Simulation summary

| compound | space group | case | functional | remark | highest optical phonon frequency at Γ [cm-1] | observed |
|---|---|---|---|---|---|---|
| calcium peroxide | Pna21, orthorhombic | - | PBEsol | without LO-TO splitting | 884 | - |
| Nb3 Se2 | R-3m, rhombohedral | - | HSE06 | without LO-TO splitting | 297 | - |
| AuGeTe4 | C2/m | +2.4% biaxial strain in the (010) plane, other dimensions held | MACE-MPA-0 (machine-learned potential) | without LO-TO splitting | 161 | - |
| B2 Br1 I5 | Pm, monoclinic | P = 4 GPa | optB88-vdW | without LO-TO splitting | 731 | - |
| InSn3C3N | Pm | - | PBEsol | without LO-TO splitting | 650 | - |
| Ru2 V1 Zr1 | P4/mmm, tetragonal | - | LDA | without LO-TO splitting | 268 | - |
| ScO2 | C2/m | +3% uniaxial strain along [100], other dimensions held | PBEsol | without LO-TO splitting | 913 | - |
| LiKMoO4 | I-4 | - | SevenNet-0 (machine-learned potential) | without LO-TO splitting | 856 | - |
| InGa3P2Bi2 | Pm | - | r2SCAN | without LO-TO splitting | 321 | - |
| Rh2 Ta1 | Cmmm, orthorhombic | +0.8% equibiaxial strain in (001) | r2SCAN | without LO-TO splitting | 234 | - |
| As1 Ba1 H1 Hg1 | P4/nmm, tetragonal | - | LDA | without LO-TO splitting | 847 | - |
| gallium arsenide | - | - | SG4 | without LO-TO splitting | 265 | highest zone-centre phonon = 268.2 cm⁻¹ (far-infrared ellipsometry) |